crystal, space group, system, functional, computed direct band gap [eV], experiment
Br2 Mo1 O2, -, "sheet, in-plane εxx = εyy = -0.5%", rSCAN, 1.567, -
Ta2O5, Cm, +2.25% shear strain between [001] and [010], DFT (LDA), 3.120, "unstrained Ta2O5 (Amm2): band gap 4.0 eV (powder, diffuse reflectance)"
Mg2 S4 Se1 Zn3, "R3m, no. 160", +4.5% strain applied along the [112̄0] axis, DFT-PBEsol, 1.622, -
rock-salt ZnO, "Fm3̄m, no. 225", +2% strain applied along the [110] axis, PBE0@PBE, 4.284, unstrained ZnO (P63mc): band gap 3.2 eV (300 K)
TiSiO4, F-43m, -, HSEsol, 5.890, -
Sr2ZrTiO6, Fm-3m, on the lattice of Ba2ZrTiO6, DFT-HSE06, 3.854, -
chalcopyrite ZnGeAs2, I-42d, +1.5% biaxial strain in the (001) plane, HSE03, 0.696, "unstrained ZnGeAs2 (chalcopyrite, I-42d): band gap 1.15 eV (at Γ)"
Hf1 O6 Pb2 Zr1, "Amm2, no. 38", -, HSE03, 3.745, -
Mg2 O3 Zn1, "P3̄m1, no. 164", -2.4% strain applied along the [0001] axis, DFT-r2SCAN, 4.136, -
Ge1 Se1, "Fm3̄m, no. 225", constrained to the SnSe lattice, vdW-DF2, 0.775, "unstrained Ge1 Se1 (Pnma): smallest direct gap 1.15 eV (single crystal, room-temperature absorption)"
Na2 O2 Pb1, "C2/c, no. 15", constrained to the Ag₂PbO₂ lattice, HSE03, 2.509, -
Te1 Zn1, "P6₃mc, no. 186", "+2% (0001) biaxial strain, out-of-plane dimension fixed", GLLB-SC, 1.793, "unstrained Te1 Zn1 (cubic, F-43m): band gap 2.28 eV (300 K, direct)"
O5 S1 Sr2, "C2/m, no. 12", -, SCAN, 3.453, -
S1 Se1 W1, -, "sheet, in-plane εxx = εyy = +1.5%", SCAN, 1.584, -
O9 Sr3 Ti2 Zr1, "P3̄m1, no. 164", -1.5% (112̄0) biaxial strain, GLLB-SC, 4.712, -
Al2 B4 N5 Sb1, "Amm2, no. 38", -, PBEsol+D3, 0.529, -
Rb2AuCuO2, C2/m, on the lattice of Cs2AuCuO2, B3LYP, 2.534, -
Ag1 I2 Rb1, "P3̄m1, no. 164", under 3 GPa, DFT-HSE06, 3.717, -
Al1 As3 In3 Sb1, "R3m, no. 160", -, DFT-HSE06, 0.576, -
ordered W₀.₅Mo₀.₅S₂, "P6̄m2, no. 187", under 4.5 GPa, DFT (LDA), 1.601, "W0.5Mo0.5S2 (alloy, P63/mmc) at ambient pressure: smallest direct gap 1.92 eV (80 K, reflectance)"
Ge3Si, P3m1, -0.75% biaxial strain in the (0001) plane, PBE0, 1.637, -
rutile MnF₂, -, -, revPBE, 2.367, band gap 9.0 eV (rutile)
Al2 As1 Ga1 Sb2, "Imm2, no. 44", under 1.5 GPa, HSE06@PBE, 1.308, -
As1 Ga3 P2, "P4̄m2, no. 115", +2.25% strain applied along the [100] axis, PBE0@PBE, 2.488, -
Hf1 O4 Sn1, "Cmmm, no. 65", +3% strain applied along the [100] axis, HSE06@PBE, 3.700, -
Pb1 S1, "F4̄3m, no. 216", -, GW (G0W0 from PBE), 1.751, "Pb1 S1 (rocksalt, Fm-3m): smallest direct gap 0.41 eV (300 K)"
Al4Sb3P, P-43m, "+3% uniaxial strain along [111], other dimensions held", HSE06@PBE, 1.460, -
Pt1 Se2, -, "sheet, -2.4% in-plane uniaxial strain perpendicular to the shortest lattice vector", DFT-HSE06, 2.209, -
Hf1 O8 Si3, "P2/m, no. 10", -, GW (G0W0 from PBE), 3.929, -
wurtzite GaAs, -, -0.75% (0001) biaxial strain, DFT-PBEsol, 0.426, "unstrained GaAs (cubic, F-43m): band gap 1.42 eV (direct)"
Hf1 N8 Si5, "Pm, no. 6", -, DFT-PBEsol, 2.915, -
AlAgSTe, Pmm2, -, DFT-HSE06, 0.533, -